{"formula": "EuGa2", "sg": "P63/mmc, #194", "xc": "DFT-r2SCAN", "density [g/cm³]": 7.25, "energy above competing phases [meV/atom]": -30, "cohesive energy [eV/atom]": 3.25, "states at Fermi level [per eV per atom]": 0.17}
{"formula": "Ra2MnO4", "sg": "Fmm2, #42", "xc": "DFT-HSE06", "magnetic moment [μB per atom]": 0.43}
{"formula": "LaCoO3", "sg": "R-3c", "experiment": "band gap 0.5 eV (perovskite, low-spin state, t2g to eg gap)", "xc": "r2SCANh", "band gap by r2SCANh [eV]": 2.08}
{"formula": "Gd3Ni2", "sg": "Pnma", "experiment": "Gd3Ni2 (C2/m): volume 23.18 Å³/atom (293 K, diffraction)", "xc": "DFT-PBE", "volume [Å³ per atom]": 24.6}